Calculated properties

According to r2SCAN0, ZnAl4As4Se [R3m] has a calculated smallest direct gap of 3.400 eV.

At the r2SCAN meta-GGA level, LiHfPtAl [F-43m, No. 216] shows a volume of 15.5 Å³ per atom.

At the DFT (PBEsol) level, RuIn$_3$ [P4$_2$/mnm, No. 136] (strained +1.2% in shear between [001] and [110]) shows a lowest optical phonon at the zone centre (negative if imaginary) of 47.68 cm⁻¹.

At the Hartree-Fock+SOC level, BaCa$_2$O$_3$ [Immm, No. 71] shows a volume of 17.1 Å³ per atom.

At the r2SCAN+D3(BJ) level, Hf4TiS6Se4 [P3m1] (+0.5% uniaxial strain along [1-100]) shows a mean transverse strain of -0.097 %.

According to r2SCAN meta-GGA, Li2CdSnBr6 [R3] (+0.75% biaxial strain in the (10-10) plane) (remark: without LO-TO splitting) has a top optical phonon of 225 cm⁻¹.

At the PET-OMat-S+D3(BJ) (machine-learned potential) level, CdGa$_4$As$_4$Te [R3m, No. 160] (remark: without LO-TO splitting) shows a top optical phonon of 260 cm⁻¹.

At the PET-OMAD-S+D3(BJ) (machine-learned potential) level, BeCd2ZnS4 [R3m] (+2.4% uniaxial strain along [11-20]) shows a volume of 20.1 Å³ per atom.

At the vdW-DF3-opt1 level, lanthanum aluminate (LaAlO$_3$) [Imma, No. 74] shows a lowest optical phonon at the zone centre (negative if imaginary) of 28.71 cm⁻¹.

According to SevenNet-0 (machine-learned potential), Nb$_2$W$_3$Cr$_4$ [P-3m1, No. 164] has a shear modulus (Hill average) of 34.15 GPa, a Young's modulus (Hill average) of 98.23 GPa, an elastic constant C11 of 309.2 GPa, an elastic constant C12 of 243.1 GPa, an elastic constant C13 of 238.9 GPa and an elastic constant C33 of 321.6 GPa.

At the DFT (PBEsol) level, Mg3Ir2RhSi3 [P-62m] shows a density of states within about 0.2 eV of the Fermi level of 0.449 states/eV per atom, a shear modulus (Hill average) of 63.77 GPa, a Young's modulus (Hill average) of 167.6 GPa, an elastic constant C11 of 268.1 GPa, an elastic constant C12 of 138.7 GPa and an elastic constant C13 of 115.9 GPa.

At the PET-OMAD-S (machine-learned potential) level, Zr4CP3 [Pm-3m] shows a volume of 16.7 Å³ per atom.

According to HSE06 hybrid DFT, BaCo$_2$F$_6$ [P-31m, No. 162] (under uniaxial strain of +2.4% in the [11-20] direction, other dimensions fixed) has a net moment of 0.67 μB per atom.

According to r2SCAN meta-GGA, MgGa$_2$SiN$_4$ [I-42m, No. 121] has a lowest optical phonon at the zone centre (negative if imaginary) of 212.5 cm⁻¹, a mean lattice thermal conductivity at 300 K of 84.73 W/(m K), a lattice thermal conductivity across the c axis at 300 K of 87.26 W/(m K) and a mean lattice thermal conductivity at 300 K with a single isotope of each element of 90.65 W/(m K).

According to HSE12, In$_3$Ga$_3$AlSb$_7$ [R3m, No. 160] has a calculated band gap of 0.57 eV.

At the DFT (PBEsol) level, Hf$_2$TaRu [P4/mmm, No. 123] shows a bulk modulus of 174 GPa.

In the lab, AgInSe2 (I-42d) shows a highest zone-centre phonon of 219 cm⁻¹ (single crystal, polarised far-infrared reflectivity at room temperature). According to PET-OMAD-S (machine-learned potential), chalcopyrite AgInSe2 [I-42d] (remark: without LO-TO splitting) has a top optical phonon of 202 cm⁻¹.

According to GW (G₀W₀@PBEsol), beta-silver aluminate (under uniaxial strain of +4.5% in the [001] direction, other dimensions fixed) has a calculated smallest direct gap of 2.358 eV.

According to HSEsol, Sr$_2$CdSi [Amm2, No. 38] has a lowest optical phonon at the zone centre (negative if imaginary) of 81.79 cm⁻¹.

According to DFT (PBEsol), ordered Ca$_{0.2}$Sr$_{0.8}$Se$_{0.6}$S$_{0.4}$ [Cm, No. 8] (remark: without LO-TO splitting) has a top optical phonon of 227 cm⁻¹.

At the r2SCAN meta-GGA level, Na3TaS2Se2 [Fmm2] shows an energy of formation of -1.26 eV per atom.

At the PBEsol+DMFT level, PtCo$_3$Al$_4$ [P4/mmm, No. 123] shows a calculated band gap of 0.00 eV.

According to SG4, InAl [Pmmn] (remark: doubtful) has a density of states within about 0.2 eV of the Fermi level of 0.434 states/eV per atom and a mean Fermi velocity of 9.592 10⁵ m/s.

According to r2SCAN meta-GGA, V$_5$Ni [Cmmm, No. 65] (at p = 4.5 GPa) has a longest distance from Ni to its first shell of neighbours of 2.977 Å and a change in volume of -2.100 %.